{"formula": "TaNb", "sg": "P21/m", "xc": "DFT (PBEsol)", "remark": "without LO-TO splitting", "highest phonon wavenumber at q = 0 (without LO–TO splitting) [cm⁻¹]": 199}
{"formula": "YNbO4", "sg": "P2/c", "xc": "r2SCAN meta-GGA", "remark": "without LO-TO splitting", "highest phonon wavenumber at q = 0 (without LO–TO splitting) [cm⁻¹]": 805, "lab value": "YNbO4 (M fergusonite (monoclinic), C2/c): highest zone-centre phonon 832 cm⁻¹ (Raman-active modes only, Raman spectroscopy)"}
{"formula": "ordered ZrPtSe3.5Te0.5", "sg": "No. 156", "xc": "r2SCAN+rVV10", "remark": "without LO-TO splitting", "highest phonon wavenumber at q = 0 (without LO–TO splitting) [cm⁻¹]": 263}
{"formula": "tetragonal LaSeF", "xc": "DFT-LDA", "remark": "without LO-TO splitting", "highest phonon wavenumber at q = 0 (without LO–TO splitting) [cm⁻¹]": 304}
{"formula": "hexagonal ZnTe", "sg": "No. 186", "case": "ε_biax = +3% in the (11-20) plane", "xc": "HSE06 hybrid DFT", "remark": "without LO-TO splitting", "highest phonon wavenumber at q = 0 (without LO–TO splitting) [cm⁻¹]": 168, "lab value": "unstrained ZnTe (zinc blende, F-43m): highest zone-centre phonon 177 cm⁻¹ (single crystal, 300 K, off-resonance Raman)"}
{"formula": "Ba2SnOS3", "sg": "No. 71", "xc": "MACE-MPA-0 (machine-learned potential)", "remark": "without LO-TO splitting", "highest phonon wavenumber at q = 0 (without LO–TO splitting) [cm⁻¹]": 352}
{"formula": "NbP2", "sg": "No. 12", "case": "uniaxial [010] strain of +3.6%", "xc": "r2SCAN meta-GGA", "remark": "without LO-TO splitting", "highest phonon wavenumber at q = 0 (without LO–TO splitting) [cm⁻¹]": 447}
{"formula": "RbHS", "sg": "No. 11", "xc": "r2SCAN+D3(BJ)-ATM", "remark": "without LO-TO splitting", "highest phonon wavenumber at q = 0 (without LO–TO splitting) [cm⁻¹]": 2659}
{"formula": "Li2ZnGeTe4", "sg": "No. 121", "xc": "MACE-MPA-0 (machine-learned potential)", "remark": "without LO-TO splitting", "highest phonon wavenumber at q = 0 (without LO–TO splitting) [cm⁻¹]": 322}
{"formula": "ordered Mg0.5Cd0.5Se0.5S0.5", "sg": "No. 25", "case": "under biaxial strain of -2.25% in the (001) plane, other dimensions fixed", "xc": "DFT (PBEsol)", "remark": "without LO-TO splitting", "highest phonon wavenumber at q = 0 (without LO–TO splitting) [cm⁻¹]": 285}
{"formula": "LuCuOS", "sg": "No. 67", "xc": "SevenNet-0 (machine-learned potential)", "remark": "without LO-TO splitting", "highest phonon wavenumber at q = 0 (without LO–TO splitting) [cm⁻¹]": 574}
{"formula": "PdCuAl2", "sg": "No. 225", "xc": "r2SCAN meta-GGA", "remark": "without LO-TO splitting", "highest phonon wavenumber at q = 0 (without LO–TO splitting) [cm⁻¹]": 291}
{"formula": "Ti4Ru", "sg": "No. 87", "xc": "HSE06 hybrid DFT", "remark": "without LO-TO splitting", "highest phonon wavenumber at q = 0 (without LO–TO splitting) [cm⁻¹]": 310}
{"formula": "Sn6SiO8", "sg": "F-43m", "case": "+1.12% shear strain between [110] and [001]", "xc": "r2SCAN meta-GGA", "remark": "without LO-TO splitting", "highest phonon wavenumber at q = 0 (without LO–TO splitting) [cm⁻¹]": 884}
{"formula": "kawazulite (Bi2Te2Se)", "case": "shear strain of +3.6% between the [11-20] and [1-100] directions", "xc": "rev-vdW-DF2", "remark": "without LO-TO splitting", "highest phonon wavenumber at q = 0 (without LO–TO splitting) [cm⁻¹]": 145, "lab value": "unstrained Bi2Te2Se (R-3m): highest zone-centre phonon 154.7 cm⁻¹ (4 K, Raman scattering)"}
{"formula": "ScZrRuPt", "sg": "No. 216", "case": "under biaxial strain of +2% in the (001) plane, other dimensions fixed", "xc": "HSE06 hybrid DFT", "remark": "without LO-TO splitting", "highest phonon wavenumber at q = 0 (without LO–TO splitting) [cm⁻¹]": 244}
{"formula": "Cd3BeSeTe3", "sg": "No. 160", "xc": "r2SCAN meta-GGA", "remark": "without LO-TO splitting", "highest phonon wavenumber at q = 0 (without LO–TO splitting) [cm⁻¹]": 509}
{"formula": "InGa5As6", "sg": "No. 157", "case": "uniaxial [11-20] strain of +1.5%", "xc": "GFN1-xTB (tight binding)", "remark": "without LO-TO splitting", "highest phonon wavenumber at q = 0 (without LO–TO splitting) [cm⁻¹]": 239}
{"formula": "HfGe3S2Se6", "sg": "No. 6", "xc": "rVV10", "remark": "without LO-TO splitting", "highest phonon wavenumber at q = 0 (without LO–TO splitting) [cm⁻¹]": 299}
{"formula": "Cd2HgZnTe4", "sg": "P3m1", "xc": "HISS", "remark": "without LO-TO splitting", "highest phonon wavenumber at q = 0 (without LO–TO splitting) [cm⁻¹]": 183}
{"formula": "ordered In0.25Ga0.75P0.5Sb0.5", "sg": "No. 156", "case": "at the lattice parameters of InAl3P2Sb2", "xc": "DFT (PBEsol)", "remark": "without LO-TO splitting", "highest phonon wavenumber at q = 0 (without LO–TO splitting) [cm⁻¹]": 337}
{"formula": "FeGa2Si", "sg": "No. 194", "case": "under biaxial strain of -3.6% in the (0001) plane, other dimensions fixed", "xc": "HSE06 hybrid DFT", "remark": "without LO-TO splitting", "highest phonon wavenumber at q = 0 (without LO–TO splitting) [cm⁻¹]": 464}
{"formula": "TaAl", "sg": "Cmcm", "xc": "r2SCAN meta-GGA", "remark": "without LO-TO splitting", "highest phonon wavenumber at q = 0 (without LO–TO splitting) [cm⁻¹]": 410}
{"formula": "3R-GaSe", "case": "uniaxial [1-100] strain of +1%", "xc": "rVV10", "remark": "without LO-TO splitting", "highest phonon wavenumber at q = 0 (without LO–TO splitting) [cm⁻¹]": 285, "lab value": "unstrained GaSe (γ, R3m): highest zone-centre phonon 307.4 cm⁻¹ (single crystal, 298 K, A1 mode, Raman scattering)"}